Formula & Space group & Case & Functional & Remark & Result & experiment \\
\hline
InBPSb & P3m1 & - & LDA & without LO-TO splitting & highest-frequency Γ mode without LO–TO splitting 675 1/cm & - \\
B2 RuAl & Pm-3m & -3% biaxial strain in the (001) plane & r2SCAN & - & V/N 12.8 Å³ per atom & unstrained RuAl (Pm-3m): volume 13.39 Å³/atom (diffraction) \\